First-principles data

Q: What does PBE give for ordered Ba₀.₅Sr₀.₅ZrO₃ (space group P4/mmm, No. 123) ((110) plane strained biaxially by -0.8%)?
A: The calculated smallest valence-to-conduction band gap at the same k-point is 3.461 eV.

Task: estimate the PET-OMAD-S (machine-learned potential) result for SnPb₄Se₃Te₂ (space group Cm, No. 8).
Answer: lowest Γ-point phonon frequency excluding acoustic modes (imaginary reported as negative) 26.57 cm^-1

Task: estimate the HSE06@PBE result for Mg2SiO4 (space group I-42d).
Answer: calculated energy band gap 5.94 eV
When Mg2SiO4 (forsterite, Pnma) is measured, the band gap is 7.8 eV.

Q: What does PBEsol give for cubic Laves phase Co₂Ti?
A: The atomic volume is 11.7 Å3/atom.
When Co2Ti (Fd-3m) is measured, the volume is 12.55 Å³/atom (diffraction).

Task: estimate the PBEsol result for Sn₂BiTaO₆ (tin bismuth tantalum oxide) (space group R-3, No. 148) (lattice fixed to that of Pb₂BiTaO₆).
Answer: calculated energy band gap 2.01 eV

Task: estimate the PBEsol result for PbZrO₃ (PZO) (space group Pm-3m, No. 221) (lattice fixed to that of PbTiO₃).
Answer: calculated energy band gap 2.27 eV

Q: What does PBEsol give for InGaO3 (space group Cm) (+2.4% biaxial strain in the (001) plane)?
A: The atomic volume is 12.5 Å3/atom.
In the lab, unstrained InGaO3 (P63/mmc) shows a volume of 11.42 Å³/atom (diffraction).

Q: What does PBEsol give for the Au-Ag compound Au₇Ag (space group Pmmm, No. 47) (uniaxial strain ε = +0.75% along [001])?
A: The lattice parameter a is 2.881 Å, the cell length b is 5.771 Å, the c is 8.155 Å, the density is 18.21 g/cc, the ⟨d_NN⟩ is 2.877 Å and the minimum first-shell coordination distance d_min of Ag is 2.875 Å.

Q: What does PBE give for LaYAl2O6 (space group R32)?
A: The lowest Γ-point phonon frequency excluding acoustic modes (imaginary reported as negative) is -83.76 cm^-1, the mean electronic dielectric constant ε_∞ is 4.461, the isotropically averaged refractive index n(λ → ∞) is 2.112 and the n_e − n_o is -0.037.

Q: What does PBE give for NaCl-type lanthanum arsenide (remark: doubtful)?
A: The mean density of states in a window of roughly ±0.2 eV centred on E_F is 0.085 states/eV per atom.

Q: What does SevenNet-0 (machine-learned potential) give for ordered Ga₀.₅Al₀.₅N (space group P3m1, No. 156)?
A: The E_f is -0.99 eV per atom.

Q: What does SevenNet-0 (machine-learned potential) give for ZnCdCu2F8 (space group Cmme)?
A: The E_f is -1.82 eV per atom.

Q: What does PBE give for Co₄Mn₄CN (space group P4/mmm, No. 123)?
A: The net spin moment is 1.43 μB per atom.

Task: estimate the PBEsol result for the Ti-Nb-Mo compound TiNbMo₂ (space group Imm2, No. 44).
Answer: mean density of states in a window of roughly ±0.2 eV centred on E_F 0.834 states/eV per atom, average electron speed at the Fermi level 4.493 10⁵ m/s, unscreened plasma energy averaged over polarisation directions 6.155 eV and ρ × λ (directional average) 7.540 10⁻¹⁶ Ω m²

Q: What does rev-vdW-DF2 give for SnGe4STe4 (space group R3m) (+0.5% uniaxial strain along [11-20])?
A: The E(ε) − E(0) is 0.119 meV/atom and the longitudinal stress in uniaxial tension (+) or compression (−) is 0.322 GPa.

Task: estimate the PBE result for rocksalt hafnium mononitride.
Answer: mean density of states in a window of roughly ±0.2 eV centred on E_F 0.310 states/eV per atom, average electron speed at the Fermi level 10.81 10⁵ m/s, G_Hill 157.5 GPa, modulus of elasticity (Hill average) 395.3 GPa, stiffness matrix element C11 585.3 GPa and stiffness matrix element C12 110.2 GPa
Measurements on HfN (Fm-3m) find a shear modulus of 202 GPa (cubic), a Young's modulus of 411 GPa (rock salt), a C11 of 679 GPa (295 K, neutron scattering) and a C12 of 119 GPa (295 K, neutron scattering).